According to PBEsol, YAlN2 [I4_1/amd] (at the lattice parameters of YScN2) has a calculated smallest valence-to-conduction band gap at the same k-point of 1.445 eV.
At the PW91 level, InTl3C3 [P-6m2] shows a DOS near E_F (about ±0.2 eV) of 0.190 states/eV per atom.
According to PET-OMat-S (machine-learned potential), NiCu2AuSn2 [I4mm] has a frequency of the lowest Γ-point optical mode (negative values denote imaginary frequencies) of 62.63 cm-1.
According to LAK, HfSn3O8 [Pmmm] has an average electron effective mass of 0.29 m0.
According to LDA, MgZn2O3 [Cmc2_1] (under +1.5% shear between [010] and [100]) has an average electron effective mass of 0.25 m0.
According to PET-OMat-S (machine-learned potential), GaNiO3 [R-3] (remark: not the ground state) has a V/N of 9.9 A^3/atom.
According to PBE0@PBE, ZrGeSi4N8 [Pm] has a calculated energy band gap of 4.62 eV.
At the LDA level, AuCuO [Cmme] shows a calculated smallest valence-to-conduction band gap at the same k-point of 0.197 eV.
According to HSE06@PBE, Hf2SnSiO8 [I-4m2] (+3% (001) biaxial strain, out-of-plane dimension fixed) has a calculated energy band gap of 4.78 eV.
According to PBEsol, NbMo3N4 [P-6m2] (-1% (10-10) biaxial strain) has a V/N of 9.9 A^3/atom.
At the PET-OMat-S (machine-learned potential) level, Mn2AuAl [P4/mmm] shows a V/N of 15.0 A^3/atom.
According to PBEsol, FeCoCu [P3m1] has an average electron speed at the Fermi level of 2.679 10⁵ m/s.
According to revPBE+D3(BJ), Li3Sb [Fm-3m] has a V/N of 15.6 A^3/atom. When it is measured, the volume is 17.64 Å³/atom (diffraction).
According to GFN1-xTB (tight binding), ordered InP0.75Sb0.25 [Cm] has a V/N of 28.2 A^3/atom.
At the SevenNet-0 (machine-learned potential) level, BaSnZrNbO6 [P4mm] shows a frequency of the lowest Γ-point optical mode (negative values denote imaginary frequencies) of -128.5 cm-1.
At the GFN1-xTB (tight binding) level, α-titanium shows a Voigt–Reuss–Hill shear modulus of 55.90 GPa, an E_VRH of 149.4 GPa, an elastic tensor component C11 of 242.5 GPa, an elastic tensor component C12 of 119.1 GPa, an elastic tensor component C13 of 106.1 GPa and an elastic tensor component C33 of 227.7 GPa. Experiment gives it a shear modulus of 44.8 GPa (polycrystal, annealed), a Young's modulus of 116 GPa (ultrasonic pulse-echo), a C11 of 160 GPa (α (hcp), single crystal, 298 K), a C12 of 92 GPa (hcp, single crystal, 298 K), a C13 of 69 GPa (α, hexagonal close-packed, single crystal, 298 K, adiabatic) and a C33 of 181 GPa (hcp).